Computed values

Formula, Space group, System, Method, Remark, Result, measured
Sb₄Te₂S, "R3̄m, rhombohedral", -, r2SCAN+D3(BJ), -, modulus of rigidity (Hill average) 19.92 GPa; Young's modulus (Voigt–Reuss–Hill average) 49.20 GPa; elastic tensor component C11 88.09 GPa; elastic tensor component C12 23.57 GPa; elastic tensor component C13 22.26 GPa; elastic tensor component C33 24.51 GPa, -
TaMnCoAl, "F4̄3m, cubic", +0.8% isotropic strain within the (110) plane, HSE03, -, calculated lowest direct band-gap energy E_dir 1.208 eV, -
Pd₃InSn₂, "P6/mmm, hexagonal", -, MACE-MPA-0 (machine-learned potential), -, atomic volume 21 A^3/atom, -
ordered Cs₀.₅Rb₀.₅MgSb₀.₅P₀.₅, "P3̄m1, trigonal", -, SOGGA, -, atomic volume 34 A^3/atom, -
IrCoCu₂Al₆, "P3m1, trigonal", +6.75% shear deformation between [0001] and [11̄00], HSE06, -, electronic density of states near the Fermi level (within about 0.2 eV) 0.189 states/eV per atom, -
Ba₂In₂O₅, "Ima2, orthorhombic", -, B1WC, -, calculated lowest direct band-gap energy E_dir 2.090 eV, "optical gap 2.94 eV (at an unstated temperature, by diffuse reflectance spectroscopy, on a polycrystal)"
Cu₂CdSiSe₂Te₂, "C2, monoclinic", -2% axial strain in the [001] direction, r2SCAN, -, directionally averaged hole effective mass (harmonic mean) 0.239 m_e; total energy per atom referenced to zero strain 1.407 meV/atom; axial stress under uniaxial loading (tensile positive) -0.841 GPa, -
SrMgNi₂Si₂, "P3̄m1, trigonal", at the lattice parameters of SrMgPt₂Si₂, HSE06, -, electronic density of states near the Fermi level (within about 0.2 eV) 0.299 states/eV per atom, -
Sb₂Te₃, "I4₁md, tetragonal", -, r2SCAN, doubtful: it relaxed to a cell whose proportions differ from the given one's by over 8%, median optical transition energy E_med 2.651 eV, -
MoAl2, I4/mmm, on the lattice of CoAl2, LDA, -, electronic density of states near the Fermi level (within about 0.2 eV) 0.759 states/eV per atom; avg. Fermi velocity vF 3.471 10⁵ m/s, -
monoclinic KO₃Cl, -, -, PBEsol, -, cell length a 4.626 Å; b 5.597 Å; lattice constant c 7.047 Å; density ρ 2.359 g cm⁻³; average nearest-neighbor distance 1.757 Å; lattice parameter β (conventional cell) 109.0 °, "a = 4.657, b = 5.591, c = 7.099 Å (single crystal, single-crystal X-ray diffraction, on the paper's own axes), density 2.32 g/cm³ (monoclinic)"
A-type Y₂O₃, "P3̄m1, trigonal", -, HSE06, -, calculated Eg 5.8 eV, Y2O3 (Ia-3): band gap 5.6 eV (approximate)
HfNbMo₂N₄, "P3̄m1, trigonal", "33% unlike-species pairs, P3̄m1 ordering", AM05, doubtful: it includes the strain energy of another functional's geometry, energy relative to the P3m1 ordering -0.671 meV/atom, -
NbMoC₂, "P6̄2m, hexagonal", -, OFR2, "doubtful: the average over energy may be far from the value at the Fermi level itself, and can even change the other way", electronic density of states near the Fermi level (within about 0.4 eV) 0.581 states/eV per atom, -
NbMoN₂, "P6̄m2, hexagonal", -, HSE06, -, calculated Eg 0.0 eV, -
MnZnCd₂In₃, "C2/m, monoclinic", -, PBEsol+DMFT, -, largest long-lived d-shell local moment in the paramagnetic state 3.457 μB; instantaneous d-shell moment (maximum over sites) 3.594 μB, -